Zn<sub>6</sub>SeTe<sub>5</sub> (P-4m2, no. 115)
functional: PBEsol
remark: doubtful
static ε<sub>r</sub>: 11

WMoSn (I4/mmm, no. 139), biaxial ε<sub>∥</sub> = -0.5%, (001) plane
functional: optB88-vdW
average DOS within approximately ±0.2 eV of the Fermi level: 0.341 states/eV per atom

Ba4As5P7 (P1)
functional: PET-MAD-S 1.6 (machine-learned potential)
cell volume per atom: 27 Å³ per atom

Mg<sub>2</sub>Pd<sub>2</sub>Al (Immm, no. 71)
functional: HSEsol
average DOS within approximately ±0.2 eV of the Fermi level: 0.328 states/eV per atom

Mg<sub>2</sub>Cd<sub>3</sub>Se<sub>5</sub> (R3m, no. 160)
functional: HLE17
calculated band gap: 2.0 eV

SrAg<sub>2</sub>Te<sub>2</sub> (P-3m1, no. 164), same cell size and shape as CaAg<sub>2</sub>Te<sub>2</sub>
functional: r2SCAN
average nearest-neighbor distance ⟨d<sub>NN</sub>⟩: 2.914 Å
average distance from the Sr site to its 6 nearest neighbors: 3.241 Å

BaHgSn (P-6m2, no. 187)
functional: OFR2
formation enthalpy: -0.6 eV per atom

CoSi (Immm, no. 71), same cell size and shape as RuSi
functional: PBEsol
remark: doubtful: differences from other cells or methods may come from unequal k-meshes, smearings or other settings; without LO-TO splitting
highest Γ-point phonon frequency: 444 1/cm
measured: unstrained CoSi (B20 cubic, P213): highest zone-centre phonon 423.4 cm⁻¹ (single crystal, 40 K, inelastic neutron scattering)